Simulation summary

* LuHf2Ru3Si3 [Ima2]: r²SCAN+rVV10 volume 15.7 Å^3/atom
* Er2OS2 [P21/c]: r2SCAN meta-GGA calculated density 7.40 g/cc, energy relative to the most stable decomposition products 16 meV atom⁻¹
* W2B [Cmcm]: isotropic Eliashberg theory in PBEsol isotropic Eliashberg Tc 2.0 K [experimental value: W2B (I4/mcm): superconducting temperature 3.1 K]
* PZO (PbZrO₃) [R-3c]: r2SCAN meta-GGA total magnetic moment per atom 0.00 Bohr magnetons per atom
* Sn₂(BO₃)Cl [P321]: r2SCAN meta-GGA total magnetic moment per atom 0.00 Bohr magnetons per atom
* TlBiS2 [R-3m]: r²SCAN, averaged at 300 K ⟨mh*⟩ 0.29 m_0
* boron monosulfide (BS) [C2/m]: r²SCAN+rVV10 effective hole mass mh* along the direction of largest mass 2.81 m_0, vertical energy spacing from the valence band edge to the next band below 0.60 eV, minimum CB to CB+1 separation ΔE_min around the CBM 0.31 eV, minimum energy spacing between the highest and second-highest valence bands near the band edge 0.50 eV [experimental value: BS (R-3m): hole mass 0.93 m_e (in the basal plane, 295 K, micro-ARPES)]
* ThCr2Si2-type PrNi₂As₂: r2SCAN meta-GGA volume 16.8 Å^3/atom
* TaNbS (tantalum niobium sulfide) [P4/nmm]: DFT-LDA formation energy per atom -0.76 eV per atom
* K₆CdO₄ (potassium cadmium oxide) [P6₃mc]: HSE06 hybrid DFT computed bandgap energy 3.02 eV
* LiPd₄H₃ (lithium palladium hydride) [I-4m2]: DFT (PBEsol) calculated density 9.07 g/cc, DOS at the Fermi level 0.29 per eV per atom
* Au₃TaTe₄ (gold tantalum telluride) [P-43m]: HSE06 hybrid DFT computed bandgap energy 1.75 eV
* Mg3VPt4 [I4/mmm]: r2SCAN meta-GGA formation energy per atom -0.74 eV per atom
* C14 SrMg2 [P63/mmc]: r2SCAN meta-GGA formation energy per atom -0.11 eV per atom [experimental value: formation enthalpy -21.3 kJ/mol, or -0.0737 eV/atom (Laves phase)]
* Tm-Sc-Ni-Sn compound Tm₃ScNi₈Sn₄ [Pm-3m]: r²SCAN, Reuss's bound at 300 K bulk modulus in the Reuss approximation at T = 300 K from the r2SCAN meta-GGA 122.3 GPa
* Sr₂PdC₃ (strontium palladium carbide) [P-3m1]: r2SCAN meta-GGA total magnetic moment per atom 0.00 Bohr magnetons per atom
* AgBiO2 [R-3m]: r2SCAN meta-GGA volume 18.4 Å^3/atom
* elpasolite Rb₂NaInF₆: r²SCAN, of the electrons alone, at long wavelengths refractive index 1.446, birefringence magnitude 0.000
* CsRbGe₂Br₆ [R3]: HSE06 hybrid DFT computed lowest direct bandgap 1.97 eV
* Lu₂TeS₂ [Immm]: r2SCAN meta-GGA total magnetic moment per atom 0.00 Bohr magnetons per atom
* CaMg6B2 [P3m1]: DFT (PBEsol) formation energy per atom -0.04 eV per atom
* Li-Pt-Bi compound Li₉Pt₄Bi₃ [P-43m]: a learned potential, on a structure that the potential relaxed and DFT didn't equilibrium volume V0 from ML force field relaxation only (no DFT relaxation) 15.93 Å^3/atom, formation energy from a machine-learning potential on its own relaxed structure without DFT relaxation -0.449 eV per atom, MLP-predicted formation energy with respect to competing phases for a structure relaxed by the MLP only, without DFT 99 meV atom⁻¹
* SrHg₂P₂ (strontium mercury phosphide) [P-3m1]: r²SCAN+rVV10 calculated density 7.68 g/cc, energy relative to the most stable decomposition products 102 meV atom⁻¹, cohesive energy 2.58 eV per atom, DOS at the Fermi level 0.02 per eV per atom
* Ca₃Au₃PbAs₂ (calcium gold lead arsenide) [P-62m]: PBEsol, at 300 K with vibrations PBEsol volume at 300 K including vibrational effects 22.23 Å^3/atom